DFT results

Within RPBE, Pb2MnO4 (P-421c, no. 114) is found to have an E_form of -1.27 eV/atom. Within DFT (r2SCAN), m-ZrO2 is found to have an E_form of -3.75 eV/atom. In the lab, it shows a formation enthalpy of -1100 kJ/mol (monoclinic, 298 K). Within OFR2, L12 Cu3Au (Pm-3m) is found to have an E_form of -0.04 eV/atom. In the lab, it shows a formation enthalpy of -29 kJ/mol (320 K). Within revTPSS, Cr2GaC (P63/mmc, no. 194) is found to have an E_form of -0.19 eV/atom. CsLu7S11 (Cmce, no. 64) was studied in DFT-PBE, where its E_form equals -2.00 eV/atom. Within PBE+D3, SrO2 (I4/mmm, no. 139) is found to have an E_form of -1.99 eV/atom. Measurements on SrO2 (I4/mmm) find a formation enthalpy of -633.4 kJ/mol (298 K). PbVO2(SeO3)F (Pbca, no. 61) was studied in BEEF-vdW, where its E_form equals -1.74 eV/atom. NaIn(TeO3)2 (Pbca, no. 61) was studied in r²SCANh, where its E_form equals -1.45 eV/atom. half-Heusler TiCoSb (F-43m, no. 216) was studied in revPBE+D3, where its E_form equals -0.72 eV/atom. BaGa2Si2O8 (C2/c, no. 15) was studied in hybrid DFT (HSE06), where its E_form equals -2.67 eV/atom. Cr2N (P-31m, no. 162) was studied in PBE0, where its E_form equals -0.27 eV/atom. As measured, it has a formation enthalpy of -129 kJ/mol. Within optB88-vdW, B2 ScAl (Pm-3m) is found to have an E_form of -0.48 eV/atom. Within HSEsol, ZrCl3 (P63/mcm, no. 193) is found to have an E_form of -1.97 eV/atom. Measurements on ZrCl3 (phase not stated) find a formation enthalpy of -170.7 kcal/mol, or -1.851 eV/atom (298 K). Within PBE0, Ba2TbNbO6 (I4/m, no. 87) is found to have an E_form of -3.23 eV/atom. β-brass (CuZn) was studied in RPBE, where its E_form equals -0.09 eV/atom. In experiments on CuZn (Pm-3m), the formation enthalpy is -23 kJ/mol, or -0.12 eV/atom. LiSrBO3 (P21/c, no. 14) was studied in RPBE, where its E_form equals -2.51 eV/atom.